DFT results

We ran MACE-MPA-0 (machine-learned potential) on orthorhombic GeNiPtSi (Pmn2₁, #31) and found that its shear modulus (Hill average) is 54.03 GPa, its Young's modulus (Hill average) is 144.1 GPa, its Poisson's ratio (Hill average) is 0.334, its longitudinal speed of sound in a polycrystal is 4.638 km/s, its transverse speed of sound in a polycrystal is 2.317 km/s and its elastic Debye temperature is 316.5 K.
We ran DFT (PBE) on trigonal Hf₂N₃Nb(10-10) (P-3m1, #164) (11.0 Å thick) and found that its mean distance to the nearest neighbour is 2.140 Å, its distance between the film's outermost nuclei is 9.844 Å and its shortest distance between two atoms is 1.981 Å.
When orthorhombic Al₂B₂P₃Sb (Amm2, #38) is calculated with PET-OMAD-S+D3(BJ) (machine-learned potential), the volume is 16.7 Å³ per atom.
When N on the S site (N_S) in cinnabar (HgS) (substituted fraction x = 1/12) is calculated with PET-OMat-S+D3(BJ) (machine-learned potential), the substitution energy is 3.57 eV.
We ran DFT (PBE) on monoclinic Ag₂ClCuS₃Te (Cm, #8) and found that its volume is 23.9 Å³ per atom.
We ran optB86b-vdW on orthorhombic MoW (Cmmm, #65) and found that its density of states within about 0.2 eV of the Fermi level is 0.543 states/eV per atom and its mean Fermi velocity is 7.805 10⁵ m/s.
When a sheet of 1T-CrTe2 (P-3m1) (2 layers) is calculated with rev-vdW-DF2, the work function is 5.24 eV.
When zinc-blende MgO(110) (11.4 Å thick) is calculated with DFT (r2SCAN), the ionization energy is 5.74 eV. As measured, MgO (Fm-3m) has an ionisation energy of 6.7 eV (MIES).
When rock-salt NTi(110) (Fm-3m, #225) (6.0 Å thick) is calculated with DFT (PBE), the mean distance to the nearest neighbour is 2.014 Å, the distance between the film's outermost nuclei is 4.444 Å and the shortest distance between two atoms is 1.982 Å.
We ran DFT (PBE) on a (100) surface slab of O₄TiZr (about 10 Å thick, with sulfur in place of the outermost oxygen) and found that its electron affinity is 4.96 eV.
When monoclinic LuO₃Sc(001) (C2/m, #12) (5.9 Å thick) is calculated with MACE-MPA-0 (machine-learned potential), the surface energy is 0.83 J/m².
We ran hybrid DFT (HSE06) on tetragonal N₂ScY(110) (P4/mmm, #123) (9.4 Å thick) and found that its calculated smallest direct gap is 1.065 eV.
We ran DFT (PBEsol) on monoclinic GeMoSi₃Ti (C2, #5) and found that its density of states within about 0.2 eV of the Fermi level is 0.423 states/eV per atom.
We ran AM05 on hexagonal Mg₂Sn(10-10) (P-62m, #189) (9.7 Å thick) and found that its work function is 3.48 eV.
We ran DFT (PBEsol) on monoclinic Co₂GeSi(100) (P2₁, #4) (9.0 Å thick) and found that its mean distance to the nearest neighbour is 2.311 Å, its distance between the film's outermost nuclei is 7.654 Å and its shortest distance between two atoms is 2.261 Å.
We ran DFT (PBEsol) on P on the C site (P_C) in 3C-CGe (6.25% P substitution) (remark: doubtful) and found that its net spin moment of the cell is 0.109 μB and its largest spin moment on one atom is 0.002 μB.
When monoclinic Hg₂Mg₂Te₅Zn(010) (Cm, #8) (9.0 Å thick) is calculated with DFT (PBEsol), the electron affinity is 3.92 eV.
We ran DFT (PBE) on orthorhombic N₃Nb₂V(100) (Pmn2₁, #31) (4.4 Å thick) and found that its surface energy is 2.83 J/m².
When triclinic S₂Se₂SiSn (P1, #1) is calculated with DFT (PBEsol), the formation energy is -0.43 eV per atom.
We ran DFT (PBE) on a (001) film of Ag (about 10 Å thick, with Ir for the outermost Ag) and found that its calculated band gap is 0.00 eV.
When trigonal AuInNiSn(11-20) (P3m1, #156) (6.2 Å thick) is calculated with DFT (PBEsol) (remark: doubtful: the k-mesh, or the interpolation on it, may be too coarse), the density of states within about 0.2 eV of the Fermi level is 0.533 states/eV per atom.
We ran DFT-LDA on the (11-20) surface of AlB2-type VB2 (P6/mmm) (9.0 Å film) and found that its work function is 5.65 eV. In the lab, VB2 (P6/mmm) shows a work function of 3.88 eV.
When neutral antisite Te on the Se sublattice (Te_Se) (site 1 of 3) in a sheet of InSb₃Se₃Te₃ (supercell size: 20 atoms) is calculated with optB88-vdW (remark: doubtful), the ionization energy is 5.47 eV.
When tetragonal O₂Zr(101) (P4₂/nmc, #137) (8.8 Å thick) is calculated with DFT-LDA (remark: doubtful: it includes the strain energy of another functional's geometry), the surface energy is 1.51 J/m². When O2Zr (tetragonal, P42/nmc) is measured, the mean surface energy is 0.9 J/m² (powder, nanostructure, surface enthalpy, nanocrystalline, area from XRD crystallite size, oxide melt solution calorimetry).
When tetragonal CdMg₄S₅ (I-4m2, #119) is calculated with DFT (PBEsol), the electron effective mass is 0.25 electron masses.
We ran DFT (PBE) on tetragonal K₂La₂O₁₂Sn₃Zr (I4mm, #107) and found that its density is 5.917 g/cm³, its mean distance to the nearest neighbour is 2.210 Å, its lattice constant a is 5.813 Å, its lattice constant c is 16.53 Å, its mean distance from Sn to its 6 nearest neighbours is 2.070 Å and its mean distance from Zr to its 6 nearest neighbours is 2.083 Å.
When a 2D form of rhombohedral GaS (R3m, #160) (number of layers: 3) is calculated with HSE06@PBE, the electron affinity is 3.70 eV.
We ran DFT (r2SCAN) on trigonal CNTiW (P3m1, #156) and found that its density of states within about 0.4 eV of the Fermi level is 0.173 states/eV per atom, its spin polarisation near the Fermi level is -8.80 % and its largest spin moment on one atom is 0.728 μB.
We ran BLYP on a neutral Si vacancy (site 3 of 4) in SnSi4CGe4 (Cm) (30-atom cell, from the pure elements) (remark: doubtful: it includes the strain energy of another functional's geometry) and found that its formation energy is 0.11 eV.
When the (010) surface of In4GaP4As (Cm) (4.1 Å film) is calculated with DFT (PBEsol), the surface energy is 0.55 J/m².
We ran DFT-LDA on rhombohedral MoS₂ and found that its volume is 16.8 Å³ per atom. As measured, it has a volume of 17.68 Å³/atom (diffraction).
When a (110) surface slab of GaSb (about 11 Å thick, with arsenic in place of the outermost antimony) is calculated with DFT (PBE), the mean distance to the nearest neighbour is 2.591 Å, the height between the outermost atoms is 8.822 Å and the distance from a replaced site to the nearest atom of the rest of the film is 2.505 Å.